Simulation summary

PBEsol run on tetragonal HfTiMoCu intermetallic (P4mm, tetragonal) finished: cell volume per atom = 15.9 A^3/atom
r2SCAN+D4 run on SrH2SeS (P3m1) finished: cell volume per atom = 23.2 A^3/atom
SG4 run on cubic strontium gold bismuth antimonide (Sr₄Au₄BiSb₃) (P4̄3m, cubic) finished: cell volume per atom = 28.0 A^3/atom
WC run on YCuOS (P4/nmm), at 5 GPa finished: cell volume per atom = 14.0 A^3/atom
PBEsol run on tetragonal magnesium beryllium selenide (MgBeSe₂) (P4̄m2, tetragonal) finished: cell volume per atom = 21.2 A^3/atom
PET-OMat-S (machine-learned potential) run on Ti3VSi4 (Pmmm) finished: cell volume per atom = 14.2 A^3/atom
LDA run on tetragonal Na₂KSbO₄ (I4̄2m, tetragonal) finished: cell volume per atom = 15.3 A^3/atom
LAK run on tetragonal ordered ZnS₀.₅Se₀.₅ (P4̄m2, tetragonal) finished: cell volume per atom = 22.0 A^3/atom
PBEsol run on niggliite (SnPt) finished: cell volume per atom = 20.0 A^3/atom; vs expt.: volume 19.81 Å³/atom (diffraction)
r2SCAN run on MgCd3S2Se2 (R3m) finished: cell volume per atom = 21.0 A^3/atom
PET-MAD-S 1.6+D3(BJ) (machine-learned potential) run on Al2Ga2P2AsSb (Pmm2) finished: cell volume per atom = 22.7 A^3/atom
r2SCAN run on Na2ZnSiSe4 (I-42m) finished: cell volume per atom = 22.7 A^3/atom